crystal, symmetry, system, functional, remark, result, experiment
AuCr2GaO4, C2/m, +2% biaxial strain in the (001) plane, PBEsol, not the ground state, volume 11.7 Å³/atom, -
SnGe4Si, C2, under +5.4% shear between [100] and [010], PBEsol, -, calculated band gap 0.00 eV, -
SnZrTiS6, -, atomically thin sheet, LDA, -, electron affinity 6.26 eV, -
LuAl3O6, R3, under uniaxial strain of +1.6% in the [1-100] direction, PBE, -, lattice constant c 13.36 Å; density 5.912 g/cm³; mean distance to the nearest neighbour 1.915 Å; shortest distance from Al to its first shell of neighbours 1.863 Å; longest distance from Al to its first shell of neighbours 2.046 Å; mean transverse strain -0.463 %, -
Ti2MoWCN, Imm2, "biaxial ε_∥ = +0.5%, (001) plane", SevenNet-l3i5 (machine-learned potential), -, "energy relative to the unstrained cell 0.820 meV/atom; mean in-plane stress, positive in tension 2.073 GPa", -
ordered Rb0.5Na0.5PbF3, P4/mmm, -, LDA, -, formation energy -2.47 eV/atom, -
ScSi2TaO8, I-4m2, "+1.5% (110) biaxial strain, out-of-plane dimension fixed", PBE, -, calculated band gap 3.54 eV, -
hexagonal BN, -, "uniaxial [1-100] strain of -2.4%, laterally clamped", HSE06@PBE, -, calculated band gap 4.88 eV, "unstrained BN (hexagonal, P63/mmc): band gap 6.0 eV (direct)"
ordered PbZr0.5Ti0.5O3, Pmm2, Pmm2 starting configuration, PBEsol, without LO-TO splitting, highest zone-center phonon 714 cm-1, -
NaInGeS4, P63, -, LDA, doubtful, hole mass (harmonic mean over directions) 1.661 m_e, -
WVN2, P3m1, -, PBE, -, density 11.45 g/cm³; mean distance to the nearest neighbour 2.116 Å; lattice constant a 2.813 Å; lattice constant c 11.12 Å; mean distance from the V site to its 6 nearest neighbours 2.101 Å, -
Zr2Si3C3Sn2, R3m, -, rev-vdW-DF2, -, volume 16.4 Å³/atom, -
CrCTe, Pmn21, -, r2SCAN, -, density of states within about 0.2 eV of the Fermi level 0.306 states/eV per atom; spin polarisation near the Fermi level 70.71 %; largest spin moment on one atom 2.706 μB, -
RhCu, Pmma, -, PBE, -, lattice constant a 4.341 Å; lattice constant b 2.687 Å; lattice constant c 4.556 Å; density 10.40 g/cm³; mean distance to the nearest neighbour 2.605 Å; shortest distance from Cu to its first shell of neighbours 2.597 Å, -
ZrMoSe4, P2/m, -, rev-vdW-DF2, -, calculated band gap 0.00 eV, -
FeCoNi, Imm2, under uniaxial strain of -1% in the [100] direction, MEAM (force field), -, "energy relative to the unstrained cell 0.706 meV/atom; uniaxial stress, positive in tension -2.034 GPa", -
TiSiO4, C2, +2% biaxial strain in the (010) plane, optB88-vdW, doubtful, electron effective mass 2.07 m_e, -
Li4AgBr5, I4/mmm, under an applied pressure of 2 GPa, PET-MAD-S 1.6 (machine-learned potential), -, volume 20.4 Å³/atom, -
MnV, P-6m2, -, MACE-MPA-0 (machine-learned potential), doubtful: it relaxed to a cell whose proportions differ from the given one's by over 8%, volume 12.0 Å³/atom, MnV (Pm-3m): volume 12.19 Å³/atom (diffraction)
Ga2NCl, Pmn21, -, LDA, -, formation energy -0.57 eV/atom, -
ordered CsTlBr1.5Cl1.5, Fmm2, -, r2SCAN, -, formation energy -1.48 eV/atom, -
TiSe2, -, "atomically thin sheet, lattice parameters set to TiS2 values", LDA, -, work function 5.66 eV, -
VTiSi2, Cmmm, under uniaxial strain of +3% in the [001] direction, r2SCAN, doubtful, energy relative to the unstrained cell 6.927 meV/atom, -
Fe3SO6, R3, -, PBEsol, -, calculated band gap 0.00 eV, -